Calculated properties

PBEsol0 run on cubic barium difluoride [Fm-3m] finished: computed lowest direct bandgap = 9.361 eV; vs lab value: smallest direct gap 11.0 eV (far-UV reflectance)
PET-OMat-S (machine-learned potential) run on Nb2Ru3 [R-3m] finished: average volume per atom = 15.6 Å3/atom
DFT-PBEsol run on PtFeNi2 [Pmmm] (remark: not the ground state) finished: ΔHf = -0.03 eV per atom
DFT-PBE run on Ni4GeSi3 [Pm], +1.2% biaxial strain in the (010) plane finished: average volume per atom = 12.7 Å3/atom
LAK run on ScAlN2 [Cm], -3% [001] uniaxial strain finished: harmonic mean of the directional hole effective masses = 0.818 m_0
hybrid DFT (HSE06) run on P2SeS2, 2D sheet finished: computed lowest direct bandgap = 3.359 eV
Stillinger-Weber (force field) run on gallium(III) nitride, ε_biax = -1.5% in the (11-20) plane finished: average volume per atom = 11.3 Å3/atom; vs lab value: unstrained GaN (P63mc): volume 11.52 Å³/atom (diffraction)
DFT-PBEsol run on MgSnSSe [R3m] finished: volumetric mass density = 4.745 g/cc, mean NN distance = 2.742 Å, unit-cell parameter a = 3.956 Å, lattice constant c = 19.68 Å, mean distance between the tin site and the 6 closest atoms = 2.928 Å
DFT-PBE run on LaScO3 [P3m1], on the lattice of LaYO3 finished: static dielectric constant ε0 = 29.7; vs lab value: unstrained LaScO3 (Pnma): static permittivity 30 (298 K)
DFT-PBE run on Pb2GaVO6 [P4/mmm], P = 4 GPa finished: mean density of states in a window of roughly ±0.2 eV centred on EF = 0.049 states/eV per atom
PET-OMat-S+D3(BJ) (machine-learned potential) run on Ti2Ni2InP [R3m] finished: ΔHf = -0.54 eV per atom
DFT-PBEsol run on tetragonal rutile vanadium(IV) oxide, ε_biax = +1.6% in the (100) plane, all other strains zero finished: magnetization M = 0.33 μ_B/atom
DFT-PBEsol run on vacancy-ordered double perovskite cesium hexachlorostannate(IV), ε_biax = +1.2% in the (001) plane finished: strain energy = 0.475 meV per atom, mean in-plane stress (negative in compression) = 0.198 GPa
DFT-PBEsol run on CoCu2 [Fm-3m] finished: mean density of states in a window of roughly ±0.2 eV centred on EF = 1.735 states/eV per atom, Fermi-surface average of vF = 1.563 10⁵ m/s, spin polarisation in the vicinity of the Fermi level = -77.94 %, maximum site-projected spin moment = 1.467 μ_B
HSE06@PBE run on LuAgZnP2 [P3m1], +2% [0001] uniaxial strain finished: computed band gap = 1.08 eV
DFT-PBEsol run on GaAl4P5 [Cm] (remark: doubtful) finished: effective mass of electrons = 0.33 m_0
DFT (r2SCAN) run on molybdenum(IV) telluride, 2D sheet (remark: doubtful) finished: mean density of states in a window of roughly ±0.2 eV centred on EF = 0.153 states/eV per atom
GW (G0W0 from PBE) run on MoSeTe [P-3m1], ε_biax = +3% in the (0001) plane (remark: doubtful) finished: computed lowest direct bandgap = 1.363 eV
DFT-PBE run on CaMgTe2Se8 [I-4], at 8 GPa finished: computed band gap = 0.00 eV
DFT-PBE run on Zr6FeTe2 [P-62m], ε_biax = +3% in the (0001) plane finished: strain along the (0001) plane normal = -2.102 %
MACE-MPA-0 (machine-learned potential) run on KYSn2O6 [Amm2], Amm2 starting geometry finished: average volume per atom = 13.7 Å3/atom
PBE+D3(BJ) run on SbNbAs2Cl2 [P3m1] finished: unit-cell parameter a = 3.496 Å, lattice constant c = 12.77 Å, volumetric mass density = 5.347 g/cc, mean NN distance = 2.682 Å
DFT-PBEsol run on MgZn2Te3 [P3m1] finished: effective mass of electrons = 0.10 m_0
PET-OMat-S (machine-learned potential) run on Pd5IrGeSi2 [Amm2] finished: lowest zone-center optical phonon frequency (negative if imaginary) = 52.08 cm⁻¹
GW (G0W0 from PBE) run on InGa2P2As [I-4m2] finished: computed lowest direct bandgap = 1.502 eV
DFT-PBEsol run on MgZnO2 [P3m1], at 6 GPa finished: computed band gap = 1.80 eV; vs lab value: MgZnO2 (alloy, P63mc): band gap 4.5 eV (film)
r²SCAN+D3(BJ) run on K3Au3Bi2 [P-6m2] finished: mean density of states in a window of roughly ±0.2 eV centred on EF = 0.286 states/eV per atom
DFT (r2SCAN) run on niobium gallium carbide MAX phase finished: mean density of states in a window of roughly ±0.2 eV centred on EF = 0.417 states/eV per atom, VRH shear modulus G = 114.0 GPa, Young's modulus E in the Hill approximation = 284.8 GPa, c11 = 324.1 GPa, c12 = 94.79 GPa, c13 = 143.3 GPa
DFT-PBE run on MgZnSe2 [Cm], +2.4% uniaxial deformation along [001], cell otherwise fixed finished: effective mass of electrons = 0.14 m_0
DFT (LDA) run on double perovskite barium ferromolybdate [Fm-3m], P = 4 GPa finished: mean density of states in a window of roughly ±0.2 eV centred on EF = 0.207 states/eV per atom, spin polarisation in the vicinity of the Fermi level = -99.69 %, maximum site-projected spin moment = 3.635 μ_B; vs lab value: Ba2FeMoO6 (Fm-3m) at ambient pressure: ordered moment 4.1 μB (for Fe, 10 K, neutron powder diffraction)
HSE06@PBE run on GaAlAsSb [Pmm2] finished: computed band gap = 0.75 eV
MACE-MPA-0 (machine-learned potential) run on Li2TaVO6 [R3], at the lattice parameters of Li2TaNbO6 (remark: without LO-TO splitting) finished: maximum zone-center phonon frequency (no LO-TO splitting) = 861 cm⁻¹